{"compound": "Th2NBiO", "space_group": "I-4m2", "method": "DFT (r2SCAN)", "a-axis lattice constant [Å]": 4.085, "length of lattice vector c [Å]": 13.03, "crystallographic density Dx [g/cm3]": 10.74, "average nearest-neighbor distance [Å]": 2.608, "average distance between O and its 4 nearest neighbours [Å]": 2.375}
{"compound": "RhSn₂", "space_group": "I4/mcm", "system": "substitutional As on the Sn site (As_Sn), 1 in every 16 substituted", "method": "DFT (r2SCAN)", "a-axis lattice constant [Å]": 6.393, "length of lattice vector c [Å]": 5.728, "⟨d⟩ from the doped site to its 15 NNs [Å]": 3.207, "per-atom volume change ΔV/V0 [%]": -0.972}
{"compound": "ErAu₄", "space_group": "I4/m", "method": "DFT (PBEsol)", "a-axis lattice constant [Å]": 6.644, "length of lattice vector c [Å]": 4.188, "crystallographic density Dx [g/cm3]": 17.16, "average nearest-neighbor distance [Å]": 2.929, "separation of the closest pair of atoms [Å]": 2.918}
{"compound": "Sr₂Zn₄AlSn₃", "space_group": "P4̄m2", "system": "substitutional La on the Sr site (La_Sr), 1 in every 8 substituted", "method": "DFT (r2SCAN)", "a-axis lattice constant [Å]": 4.511, "length of lattice vector c [Å]": 11.36, "⟨d⟩ from the doped site to its 16 NNs [Å]": 3.528, "per-atom volume change ΔV/V0 [%]": -0.282}
{"compound": "Ba₂LaO₃", "space_group": "Immm", "method": "DFT (r2SCAN)", "a-axis lattice constant [Å]": 3.768, "lattice parameter b [Å]": 5.368, "length of lattice vector c [Å]": 11.59, "crystallographic density Dx [g/cm3]": 6.541, "average nearest-neighbor distance [Å]": 2.590, "separation of the closest pair of atoms [Å]": 2.483}
{"compound": "ordered In₀.₂₅Al₀.₇₅As₀.₅Sb₀.₅", "space_group": "Cm", "system": "substitutional Hg on the In site (Hg_In), 1 in every 4 substituted", "method": "DFT (r2SCAN)", "a-axis lattice constant [Å]": 15.62, "lattice parameter b [Å]": 4.262, "length of lattice vector c [Å]": 7.339, "⟨d⟩ from the doped site to its 4 NNs [Å]": 2.694, "per-atom volume change ΔV/V0 [%]": -0.287}
{"compound": "Ca₃Cu₂Mn₂As₄", "space_group": "P3̄m1", "method": "DFT (r2SCAN)", "a-axis lattice constant [Å]": 4.181, "length of lattice vector c [Å]": 14.94}
{"compound": "BaMg₂As₂O₈", "space_group": "R3̄", "system": "substitutional Sn on the As site (Sn_As), 1 in every 8 substituted", "method": "DFT (r2SCAN)", "a-axis lattice constant [Å]": 5.055, "length of lattice vector c [Å]": 22.93, "⟨d⟩ from the doped site to its 4 NNs [Å]": 1.952, "per-atom volume change ΔV/V0 [%]": -0.041}
{"compound": "L21 MnCo₂Ge", "system": "substitutional Cu on the Co site (Cu_Co), 1 in every 16 substituted", "method": "DFT (r2SCAN)", "a-axis lattice constant [Å]": 5.713, "⟨d⟩ from the doped site to its 8 NNs [Å]": 2.529, "per-atom volume change ΔV/V0 [%]": 1.455}
{"compound": "Hf₆Zr₂N", "space_group": "Fm3̄m", "method": "DFT (r2SCAN)", "a-axis lattice constant [Å]": 9.010}
{"compound": "stannite Cu2HgGeS4", "space_group": "I-42m", "system": "Au substituting for Hg, 1 in 4", "method": "DFT (r2SCAN)", "a-axis lattice constant [Å]": 5.491, "⟨d⟩ from the doped site to its 4 NNs [Å]": 2.486, "per-atom volume change ΔV/V0 [%]": -0.904}
{"compound": "TaWMo₂", "space_group": "Imm2", "method": "DFT (r2SCAN)", "a-axis lattice constant [Å]": 3.187, "lattice parameter b [Å]": 4.499, "length of lattice vector c [Å]": 9.037}
{"compound": "BeTe", "space_group": "F4̄3m", "method": "hybrid DFT (HSE06)", "a-axis lattice constant [Å]": 5.630, "lab value": "a = 5.626 Å (sphalerite, 298 K)"}
{"compound": "K₅PtAgO₂", "space_group": "P4/mmm", "method": "DFT (r2SCAN)", "a-axis lattice constant [Å]": 5.324, "length of lattice vector c [Å]": 9.196, "crystallographic density Dx [g/cm3]": 3.379, "average nearest-neighbor distance [Å]": 2.570, "average distance between Pt and its 2 nearest neighbours [Å]": 2.050}
{"compound": "Mn₂₃C₆", "space_group": "Fm3̄m", "system": "substitutional Cd on the Mn site (Cd_Mn) (3-fold site), 1 in every 23 substituted", "method": "DFT (PBEsol)", "remark": "doubtful", "a-axis lattice constant [Å]": 10.36, "⟨d⟩ from the doped site to its 3 NNs [Å]": 2.317, "per-atom volume change ΔV/V0 [%]": 3.311}
{"compound": "AlSnS₂", "space_group": "I4/mcm", "method": "DFT (r2SCAN)", "a-axis lattice constant [Å]": 7.868, "length of lattice vector c [Å]": 6.165, "crystallographic density Dx [g/cm3]": 3.652, "average nearest-neighbor distance [Å]": 2.461, "separation of the closest pair of atoms [Å]": 2.285}
{"compound": "WAl₅", "space_group": "P6₃22", "system": "substitutional Pd on the Al site (Pd_Al) (site 3 of 3), 1 in every 30 substituted", "method": "DFT (r2SCAN)", "a-axis lattice constant [Å]": 4.847, "length of lattice vector c [Å]": 8.887, "⟨d⟩ from the doped site to its 12 NNs [Å]": 2.752, "per-atom volume change ΔV/V0 [%]": -0.151}
{"compound": "Nb₆FeSn", "space_group": "Pm3̄", "system": "substitutional Pb on the Sn site (Pb_Sn), 1 in every 4 substituted", "method": "DFT (r2SCAN)", "remark": "doubtful: the cells may be in different spin or electronic states, so their differences needn't come from the stated change", "a-axis lattice constant [Å]": 5.216, "⟨d⟩ from the doped site to its 12 NNs [Å]": 2.966, "per-atom volume change ΔV/V0 [%]": 2.004}
{"compound": "o-HfO₂", "space_group": "Pca2₁", "system": "substitutional Y on the Hf site (Y_Hf), 6.25% Y doping", "method": "DFT (r2SCAN)", "a-axis lattice constant [Å]": 5.249, "lattice parameter b [Å]": 5.064, "length of lattice vector c [Å]": 5.090, "⟨d⟩ from the doped site to its 7 NNs [Å]": 2.277, "per-atom volume change ΔV/V0 [%]": 1.329}
{"compound": "CuAu-type NbIr", "system": "substitutional Hf on the Nb site (Hf_Nb), 1 in every 16 substituted", "method": "DFT (r2SCAN)", "a-axis lattice constant [Å]": 2.874, "length of lattice vector c [Å]": 3.857, "⟨d⟩ from the doped site to its 12 NNs [Å]": 2.867, "per-atom volume change ΔV/V0 [%]": 0.571}
{"compound": "TiMo3Se6Te2", "space_group": "Imm2", "system": "P substituting for Se (next to 3 Mo), 1 in 12", "method": "r2SCAN+D3(BJ)", "a-axis lattice constant [Å]": 3.405, "lattice parameter b [Å]": 26.22, "length of lattice vector c [Å]": 5.914, "⟨d⟩ from the doped site to its 3 NNs [Å]": 2.361, "per-atom volume change ΔV/V0 [%]": -0.137}
{"compound": "Ti5Co3", "space_group": "P4/mmm", "system": "Pd substituting for Co (13-fold site), 1 in 12", "method": "DFT (r2SCAN)", "a-axis lattice constant [Å]": 3.002, "length of lattice vector c [Å]": 12.74, "⟨d⟩ from the doped site to its 13 NNs [Å]": 2.795, "per-atom volume change ΔV/V0 [%]": 1.145}
{"compound": "In3Bi3Se8", "space_group": "R-3m", "method": "DFT (r2SCAN)", "a-axis lattice constant [Å]": 8.510, "length of lattice vector c [Å]": 20.43}
{"compound": "SnPt₂Se₆", "space_group": "P3̄1m", "method": "HSE06+D3", "a-axis lattice constant [Å]": 6.439, "length of lattice vector c [Å]": 6.041, "crystallographic density Dx [g/cm3]": 7.523, "average nearest-neighbor distance [Å]": 2.520, "average layer spacing d_avg [Å]": 6.041}
{"compound": "TiPtS₄", "space_group": "P3̄m1", "system": "substitutional In on the Ti site (In_Ti), 1 in every 4 substituted", "method": "rev-vdW-DF2", "a-axis lattice constant [Å]": 3.554, "length of lattice vector c [Å]": 10.35, "⟨d⟩ from the doped site to its 6 NNs [Å]": 2.595, "per-atom volume change ΔV/V0 [%]": -0.138}
{"compound": "ordered W₀.₃₇₅Mo₀.₆₂₅", "space_group": "Im3̄m", "system": "substitutional Fe on the Mo site (Fe_Mo) (next to 8 Mo), 1 in every 20 substituted", "method": "DFT (r2SCAN)", "a-axis lattice constant [Å]": 6.304, "⟨d⟩ from the doped site to its 8 NNs [Å]": 2.731, "per-atom volume change ΔV/V0 [%]": -0.540}
{"compound": "Ru3Pt", "space_group": "P63/mmc", "system": "Cu substituting for Ru, 1 in 18", "method": "DFT (r2SCAN)", "a-axis lattice constant [Å]": 5.439, "length of lattice vector c [Å]": 4.329, "⟨d⟩ from the doped site to its 12 NNs [Å]": 2.699, "per-atom volume change ΔV/V0 [%]": -0.355}
{"compound": "Al6Ge5", "space_group": "R-3c", "system": "Ga substituting for Ge (6-fold site), 1 in 30", "method": "DFT (r2SCAN)", "a-axis lattice constant [Å]": 11.43, "length of lattice vector c [Å]": 11.72, "⟨d⟩ from the doped site to its 6 NNs [Å]": 2.575, "per-atom volume change ΔV/V0 [%]": -0.007}
{"compound": "ordered In₁.₅Al₀.₅Se₃", "space_group": "Cm", "system": "substitutional Sn on the In site (Sn_In) (4-fold site), 1 in every 12 substituted", "method": "r2SCAN+D3(BJ)", "a-axis lattice constant [Å]": 6.830, "lattice parameter b [Å]": 3.930, "length of lattice vector c [Å]": 19.28, "⟨d⟩ from the doped site to its 4 NNs [Å]": 2.711, "per-atom volume change ΔV/V0 [%]": -0.703}
{"compound": "Cs₂NaTiBr₆", "system": "(110)-oriented film, thickness: approx. 8 Å", "method": "DFT (PBEsol)", "a-axis lattice constant [Å]": 7.676, "lattice parameter b [Å]": 10.86, "average nearest-neighbor distance [Å]": 2.801, "height difference Δz between the highest and lowest atoms [Å]": 7.100}
{"compound": "rhombohedral NaNbO₃", "space_group": "R3c", "method": "DFT (PBEsol)", "a-axis lattice constant [Å]": 5.489, "length of lattice vector c [Å]": 13.72, "lab value": "a = 5.486, c = 13.73 Å (84 K, diffraction)"}
{"compound": "Ba2RuFeO6", "space_group": "Fm-3m", "system": "N substituting for O, 1 in 24", "method": "DFT (PBEsol)", "remark": "not the ground state; doubtful", "a-axis lattice constant [Å]": 7.938, "⟨d⟩ from the doped site to its 2 NNs [Å]": 1.806, "per-atom volume change ΔV/V0 [%]": 0.036}